| formula | symmetry | system | experiment | method | remark | result |
|---|---|---|---|---|---|---|
| BBe2F2KO3 | R32 | - | optical gap 8.43 eV (UV absorption edge) | HSE06@PBE | - | calculated bandgap 8.0 eV |
| AlReSn | I4mm | - | - | PBEsol | - | Hill-averaged shear modulus GH 125.4 GPa; polycrystalline Young's modulus (Hill) 304.9 GPa; single-crystal elastic constant C11 305.6 GPa; single-crystal elastic constant C12 115.9 GPa; single-crystal elastic constant C13 114.0 GPa |
| Ba4AsI5 | C2/m | on the lattice of Pb4AsI5 | - | HSE06 | without LO-TO splitting | top zone-centre optical mode 162 cm^-1 |
| Al2O4Sr | Fd-3m | - | - | PBEsol | - | single-crystal elastic constant C44 64.91 GPa; ν (Hill average) 0.400 |
| SSe3Tl2Y2 | P3m1 | - | - | r2SCAN | without LO-TO splitting | top zone-centre optical mode 265 cm^-1 |
| Rh2TiZn | Fm-3m | - | - | rMS-RPBEl | - | mean atomic volume 14 A^3/atom |
| Sb2YZr | R-3m | - | - | PBEsol | - | single-crystal elastic constant C13 67.95 GPa; single-crystal elastic constant C33 111.8 GPa; single-crystal elastic constant C44 70.07 GPa; ν (Hill average) 0.285; longitudinal sound speed in the polycrystalline material 4.505 km/s; aggregate shear-wave velocity VS 2.469 km/s |
| AlAsSeSi | P3m1 | -1% axial strain in the [11-20] direction | - | PET-MAD-S 1.6+D3(BJ) (machine-learned potential) | - | lowest zone-centre optic mode frequency (negative when imaginary) 70.89 cm^-1 |
| BaPb3Pt | I4mm | - | - | r2SCAN | - | E_form -0.6 eV/atom |
| AgAl2AuSe4 | I-4 | - | - | r2SCAN | - | E_form -0.7 eV/atom |
| MnSiAl | P42/mmc | - | - | PBEsol | - | lowest zone-centre optic mode frequency (negative when imaginary) 126.6 cm^-1 |
| LiPZn | Cmc2_1 | - | LiPZn (F-43m): band gap 2.04 eV (optical measurement at room temperature) | HSE06 | - | calculated bandgap 1.9 eV |
| antiperovskite Mg3NSb | - | (001) in-plane biaxial strain of -1.6% | Mg3NSb (Pm-3m): smallest direct gap 1.3 eV (film, 295 K, optical absorption onset) | LDA | - | calculated lowest direct bandgap 0.792 eV |
| As2In5NP2 | R3m | - | - | r2SCAN | - | length of lattice vector a 4.110 Å; c 50.58 Å; theoretical density 5.385 g/cm^3; mean NN distance 2.464 Å; minimum distance from As to its nearest neighbors 2.582 Å; distance from arsenic to the furthest atom in its first coordination sphere 2.631 Å |
| MoV3 | C2/m | - | - | SOGGA | - | DOS within ~0.4 eV of EF 1.220 states/eV per atom |
| CsHNaP | P3m1 | - | - | PBEsol | - | effective mass of electrons 0.30 m0 |
| MgZn3SSe3 | Cm | - | - | PBEsol | - | calculated bandgap 1.6 eV |
| LaN2STa | P4mm | - | - | PBEsol | - | effective mass of electrons 0.50 m0 |
| AgAl2Pt2Ru | P-4m2 | - | - | PBEsol | - | single-crystal elastic constant C33 188.0 GPa; single-crystal elastic constant C44 35.77 GPa; direction-averaged Drude plasma frequency 3.063 eV; ωp (basal plane) 3.450 eV; ħω_p,c 2.084 eV; direction-averaged ρλ 18.42 10⁻¹⁶ Ω m² |
| AuHfPtRh | Pmmm | - | - | r2SCAN+SOC | - | mean atomic volume 16 A^3/atom |
| C2Si2VW3 | P3m1 | - | - | MS0 | - | E_form 0.1 eV/atom |
| Hf2WAg | P4/mmm | - | - | PBEsol | - | mean atomic volume 19 A^3/atom |
| PtNi5 | P-6m2 | - | - | MEAM (force field) | - | mean atomic volume 12 A^3/atom |
| Ge2Nb2TiY | P4mm | constrained to the YScNb2Ge2 lattice | - | PBEsol | - | calculated bandgap 0.0 eV |
| F6WZn | P312 | - | - | r2SCAN+rVV10 | doubtful: a missing or small moment may come from starting with too little spin, or none | E_form -2.5 eV/atom |
| Y2Au3Si | R-3m | - | - | PBEsol | - | single-crystal elastic constant C33 181.6 GPa; single-crystal elastic constant C44 41.41 GPa; direction-averaged Drude plasma frequency 4.221 eV; ωp (basal plane) 3.768 eV; ħω_p,c 5.006 eV; direction-averaged ρλ 14.09 10⁻¹⁶ Ω m² |
| AlHfO6Ta | P4_2nm | - | - | PBEsol | - | E_form -3.1 eV/atom |
| AuIrPdTi | I-4m2 | constrained to the TiPdNiAu lattice | - | WC | - | DOS within ~0.2 eV of EF 0.493 states/eV per atom; mean Fermi velocity ⟨vF⟩ 4.293 10⁵ m/s |
| B20 ReSi | - | - | volume 13.61 Å³/atom (diffraction) | MACE-MPA-0 (machine-learned potential) | - | mean atomic volume 14 A^3/atom |
| RbKNa2S2 | P4mm | - | - | PBEsol | - | static dielectric constant κ 9 |
| Na2CuAsSe4 | I-42m | on the lattice of Na2CuAsS4 | - | v2-sregTM | - | calculated lowest direct bandgap 0.516 eV |
| PdRu7Si4 | I-42m | - | - | PET-OMat-S (machine-learned potential) | - | incompressibility 210 GPa |